DFT results

r2SCAN+rVV10 run on La3Pd4Ga7 (C2/m), (20-1) surface finished: surface energy = 1.27 J/m²
r2SCAN+rVV10 run on Ag4CdGe2S7 (Cc) finished: density = 4.88 g/cm³, energy above competing phases = 6 meV/atom, cohesive energy = 3.48 eV/atom
r²SCAN run on Mg3SeS2 (Cc) finished: binding energy of a hydrogen-like donor = 95.9 meV, orbital radius of a hydrogen-like donor = 11.7 Å, static permittivity that screens a point charge = 6.4
GGA-PBEsol run on hexagonal perovskite Ir₂MgBa₃O₉ finished: density = 8.03 g/cm³, energy above competing phases = -6 meV/atom, states at Fermi level = 0.47 per eV per atom
r2SCAN+rVV10 run on ThMo2Ge2C (P4/mbm) finished: density = 9.69 g/cm³, energy above competing phases = -45 meV/atom, cohesive energy = 6.17 eV/atom, states at Fermi level = 0.38 per eV per atom
r²SCAN run on NbON (I4₁md, no. 109), neutral niobium vacancy, Nb-rich finished: formation energy = 6.68 eV
r²SCAN run on Co₇Y₂(0001) surface (R3̄m, no. 166) finished: surface energy = 1.57 J/m²
DFT-LDA run on Sc₅S₂ (C2/c, no. 15), face: (1 0 0) finished: surface energy of the lowest termination of (100) = 1.14 J/m², work function of the lowest termination of (100) = 2.99 eV
r2SCAN+rVV10 run on ErHg2Sn (P4/mmm) finished: density = 12.37 g/cm³, energy above competing phases = -6 meV/atom, states at Fermi level = 0.34 per eV per atom
GGA-PBEsol run on Nb₂CuCS₂ (P3m1, no. 156) finished: formation energy = -0.81 eV per atom
r²SCAN run on Al₃CoLu₂ (P6₃/mmc, no. 194) finished: largest atomic moment = 1.11 μB, magnetisation = 0.00 T, size of the spin polarisation at Fermi level = 0.00 %, lead of parallel spins over the best other order = -21 meV per magnetic atom
r²SCAN run on HfCuKS₃ (Cmcm, no. 63) finished: net magnetic moment = 0.00 μB per atom
r2SCAN+rVV10 run on BiAu₃N₂₀O₅₆(010) surface (P1̄, no. 2) (remark: may be polar) finished: surface energy = 0.32 J/m²
r2SCAN+rVV10 run on CrTe₅ (P2/m, no. 10) finished: largest atomic moment = 3.07 μB, magnetisation = 0.00 T, size of the spin polarisation at Fermi level = 0.00 %, lead of parallel spins over the best other order = -10 meV per magnetic atom
HSE run on AlCsTe₃ (P2₁/c, no. 14) finished: calculated least direct gap = 2.23 eV
r²SCAN run on LaBN₂ (R3̄c, no. 167) finished: volume = 13.0 Å³ per atom [measured: LaBN2 (P-1): volume 12.64 Å³/atom (diffraction)]
r²SCAN run on Sn₃Pt₁₂Hf (P4/mmm, no. 123) finished: volume = 16.3 Å³ per atom
r²SCAN run on TiGeSi (C2/c), (11-1) surface finished: surface energy = 1.34 J/m²
r²SCAN run on CaPtAl (Pnma), (201) surface finished: work function = 3.35 eV
r²SCAN run on MgSb₂O₆ (Pbcn, no. 60) finished: shear modulus = 81 GPa, Young's modulus = 205 GPa
r²SCAN run on Ta₂Ti₃C₄ (C2/m, no. 12) finished: surface energy of the lowest termination of the easiest face = 2.01 J/m², work function of the lowest termination of the easiest face = 4.01 eV
r²SCAN run on CrAl₇Sc₈F₄₈ (R3̄, no. 148) finished: density = 2.93 g/cm³, energy above competing phases = 2 meV/atom, cohesive energy = 5.63 eV/atom
r²SCAN run on D019 Fe3Ge (P63/mmc) finished: mean surface energy of the equilibrium shape = 1.62 J/m², share of the equilibrium shape on its main form of face = 46 %, flatness of the equilibrium shape = 1, elongation of the equilibrium shape = 1.17, sphericity of the equilibrium shape = 0.93, formation energy of a 5 nm particle = 0.120 eV per atom
r2SCAN+U run on CaMgFe2Ti2(PO4)6 (R3) finished: net magnetic moment = 0.00 μB per atom